Within r2SCAN, YBeBO4 (space group No. 82) is found to have a mean atomic volume of 10 Å³ per atom.
Within r²SCAN+rVV10, PtSeS (space group No. 156) is found to have a mean atomic volume of 20 Å³ per atom.
Within r²SCAN+rVV10, Cd2SeI2 (space group No. 166) is found to have a mean atomic volume of 30 Å³ per atom.
Within HSE06, Na2InGaO4 (space group No. 82) is found to have a mean atomic volume of 14 Å³ per atom.
SbTe (space group No. 164) was studied in r²SCAN+rVV10, where its mean atomic volume equals 32 Å³ per atom.
Within rev-vdW-DF2, In2ZrCl6 (space group Fm-3m) is found to have a mean atomic volume of 28 Å³ per atom.
HfTiCu (space group No. 129) was studied in r²SCAN+rVV10, where its mean atomic volume equals 17 Å³ per atom.
Within r²SCAN+rVV10, K2SnO2 (space group No. 19) is found to have a mean atomic volume of 21 Å³ per atom.
Within r2SCAN, Ti2WGe2 (space group No. 71) is found to have a mean atomic volume of 16 Å³ per atom.
AuSb8 (space group No. 164) was studied in r2SCAN, where its mean atomic volume equals 29 Å³ per atom.
SrAu2Ga2 (space group No. 129) was studied in r2SCAN, where its mean atomic volume equals 21 Å³ per atom.
Within r2SCAN, CaPd2In (space group No. 225) is found to have a mean atomic volume of 19 Å³ per atom.
Experimentally, CuF2 (P21/c) has a volume of 11.45 Å³/atom (diffraction). Within r2SCAN, CuF2 (space group Pbca) is found to have a mean atomic volume of 11 Å³ per atom.
Within r²SCAN+rVV10, Cs2GeBrCl3 (space group Aem2) is found to have a mean atomic volume of 35 Å³ per atom.
Within r²SCAN+rVV10, LuAl (space group No. 62) is found to have a mean atomic volume of 23 Å³ per atom.
SrPdAg4 (space group No. 187) was studied in r2SCAN, where its mean atomic volume equals 21 Å³ per atom.
Within r²SCAN+rVV10, Tl2HgSiTe4 (space group No. 121) is found to have a mean atomic volume of 31 Å³ per atom.
Within r2SCAN, Ti2InB2 (space group No. 187) is found to have a mean atomic volume of 13 Å³ per atom.
Within r2SCAN, Mg2RhH2 (space group No. 139) is found to have a mean atomic volume of 11 Å³ per atom.
BaSbO3Se (space group No. 148) was studied in r2SCAN, where its mean atomic volume equals 22 Å³ per atom.
BaNbO2N (space group Pmc21) was studied in HSE06, where its mean atomic volume equals 14 Å³ per atom.
In the lab, Ta5As4 (I4/m) shows a volume of 18.29 Å³/atom (diffraction). Ta5As4 (space group No. 87) was studied in r2SCAN, where its mean atomic volume equals 19 Å³ per atom.
Within r2SCAN, Li5B2H2 (space group No. 187) is found to have a mean atomic volume of 12 Å³ per atom.
Within PBEsol, LiSc2Cd4Al (space group No. 123) is found to have a mean atomic volume of 19 Å³ per atom.